Simulation summary

- ordered In₀.₆₂₅Ga₀.₃₇₅Te₀.₅Se₀.₅ [P3m1, trigonal], (0001) plane strained biaxially by -1%: HSE06+D3 calculated minimum direct band gap 0.907 eV, elastic strain energy 1.844 meV atom⁻¹, direction-averaged in-plane stress σ_ip (positive for tension) -0.898 GPa
- Pt2CuAl [P2/m]: DFT-HSE06 calculated electronic band gap 0.00 eV
- ordered SrCaSi₀.₅Ge₀.₅ [Imma, orthorhombic], (001) plane strained biaxially by -1.5%: DFT-PBEsol calculated minimum direct band gap 0.358 eV
- TeOCl₄ [I4/m, tetragonal], in the unit cell of WOCl₄: r2SCAN+rVV10 Voigt–Reuss–Hill shear modulus 17.48 GPa, Young's modulus (Voigt–Reuss–Hill average) 42.93 GPa, Poisson's ratio (Voigt–Reuss–Hill average) 0.228
- Cs₂K₂ZrSe₄ [C222, orthorhombic]: DFT-r2SCAN effective mass of electrons 0.57 m₀
- MgLu₂SiO₆ [R3̄, rhombohedral]: MACE-MPA-0 (machine-learned potential) c44 54.86 GPa, Poisson's ratio (Voigt–Reuss–Hill average) 0.240, polycrystalline longitudinal sound velocity 5.076 km s⁻¹, polycrystalline transverse sound velocity 2.969 km s⁻¹, Debye temperature (elastic) 448.1 K
- beta-lead monoxide: rev-vdW-DF2 volume per atom 19.6 Å³ per atom [measured: volume 19.22 Å³/atom (diffraction)]
- Ni₃In₂Te₂ [C2/m, monoclinic], +1.5% (100) biaxial strain, out-of-plane dimension fixed: TM density of states within about 0.2 eV of the Fermi energy 0.503 states/eV per atom
- copper(I) perrhenate [I4₁cd, tetragonal]: DFT-PBEsol calculated electronic band gap 1.56 eV
- NaYIn₂Cl₆ [R3, rhombohedral]: PET-OMat-S (machine-learned potential) formation enthalpy -1.81 eV/atom
- LiBa₂CuAs₂ [P6̄m2, hexagonal]: PBEsol+D3(BJ) calculated electronic band gap 0.31 eV
- ordered Cu₂HgSn₀.₅Ge₀.₅Te₄ [Amm2, orthorhombic]: DFT-PBEsol calculated electronic band gap 0.00 eV
- V6MnCo [Cmmm]: MACE-MPA-0 (machine-learned potential) volume per atom 12.6 Å³ per atom
- CoPd5 [Cmmm]: DFT-r2SCAN net spin moment 0.65 μB per atom
- Pd₂B [Pnnm, orthorhombic], (001) plane strained biaxially by +1.5%: DFT-r2SCAN distance from palladium to the furthest atom in its first coordination sphere 2.167 angstrom, out-of-plane strain ε_⊥ for the (001) orientation -1.567 %
- Pb₃Mg₂Se₂Te₃ [R3m, rhombohedral]: DFT-HSE06 calculated minimum direct band gap 1.304 eV
- ordered Ga₀.₇₅Al₀.₂₅P₀.₅Sb₀.₂₅As₀.₂₅ [P1, triclinic], at 4 GPa: DFT-PBEsol effective mass of electrons 0.14 m₀
- Lu₆P₂SbAs₃ [Cm, monoclinic]: BEEF-vdW calculated electronic band gap 0.00 eV
- LaAu₂GeSb [P4/nmm, tetragonal]: DFT-r2SCAN formation enthalpy -0.64 eV/atom
- La₉Mn₂Sn₃ [P3̄m1, trigonal]: PET-OMat-S (machine-learned potential) formation enthalpy -0.33 eV/atom
- Ru₄CoIr₇ [C2, monoclinic], under uniaxial strain of -2.4% in the [010] direction: DFT (LDA) density of states within about 0.4 eV of the Fermi energy 0.988 states/eV per atom
- UFe₄Si₄ [I4/m, tetragonal], (001) plane strained biaxially by +1.2%: DFT-r2SCAN (remark: not the ground state; doubtful) volume per atom 14.6 Å³ per atom
- Zn3In3Si2TaO14 [P321]: DFT-PBEsol formation enthalpy -2.00 eV/atom
- Ir₃PtCu [R3m, rhombohedral], at 2.5 GPa: DFT-PBEsol density of states within about 0.2 eV of the Fermi energy 1.106 states/eV per atom
- NpN [Fm-3m]: PET-OMat-S (machine-learned potential) formation enthalpy -1.22 eV/atom [measured: formation enthalpy -305 kJ/mol (298.15 K, assessed value, from vaporisation data near 2000 K, vapour pressure measurements)]
- NbMn₂Ga [Fm3̄m, cubic], ferromagnetic order: DFT-PBEsol a 5.914 angstrom, D_calc 8.750 g/cc, mean distance to the closest neighbouring atom 2.561 angstrom
- SrMg₂Au₂Sn₂ [R3̄m, rhombohedral]: DFT-r2SCAN volume per atom 23.9 Å³ per atom
- PdSiTe [Pca2₁, orthorhombic], (100) plane strained biaxially by +1%: DFT-r2SCAN a 6.174 angstrom, lattice parameter b 6.386 angstrom, lattice parameter c 6.247 angstrom, D_calc 7.069 g/cc, mean distance to the closest neighbouring atom 2.498 angstrom, distance from tellurium to the closest atom in its first coordination shell 2.612 angstrom
- Ba₆Se₄S [C2/m, monoclinic], (100) plane strained biaxially by -2%: DFT-r2SCAN volume per atom 38.3 Å³ per atom
- C₁₀H₁₀Br₆IN₂P [C2/m, monoclinic]: r2SCAN+D4 formation enthalpy -0.17 eV/atom
- CaInAlSe₄ [I4̄, tetragonal], (100) plane strained biaxially by +1%: SevenNet-l3i5+D3(BJ) (machine-learned potential) volume per atom 28.2 Å³ per atom
- CuAuInAlTe₄ [I4̄, tetragonal], (110) plane strained biaxially by -0.8%: DFT-PBEsol elastic strain energy 1.044 meV atom⁻¹, direction-averaged in-plane stress σ_ip (positive for tension) -0.719 GPa